ZnHfO3 [R3c] by WC -> cell volume per atom 11.4 Å³ per atom
hexagonal Co₆SiGe₂ [#189] by r2SCAN (remark: doubtful) -> cell volume per atom 11.3 Å³ per atom
trigonal Sn₂AuNi₂ [#156], under 3 GPa by PET-OMat-S (machine-learned potential) -> cell volume per atom 17.0 Å³ per atom
Ba4Ca4GaSn3 [P1] by r2SCAN -> cell volume per atom 38.9 Å³ per atom
orthorhombic TiPO₄ [#63] by PET-OMAD-S (machine-learned potential) -> cell volume per atom 10.6 Å³ per atom; vs measured: volume = 11.09 Å³/atom (diffraction)
tetragonal RhPdTi₂La [#107] by HSE06 -> cell volume per atom 20.2 Å³ per atom
orthorhombic InGaPBi [#17] by r2SCAN -> cell volume per atom 28.5 Å³ per atom
orthorhombic Hg₄SSe₂Te [#25] by PET-OMAD-S (machine-learned potential) -> cell volume per atom 29.3 Å³ per atom